Calculated properties

wurtzite magnesium telluride
functional: DD-RSH-CAM with spin-orbit coupling
calculated bandgap: 3.72 eV
experiment: band gap = 3.49 eV (β, wurtzite, direct)

TiLi2TeO6 (R3)
functional: HSE06
calculated bandgap: 4.07 eV
experiment: TiLi2TeO6 (Pnn2): band gap = 3.67 eV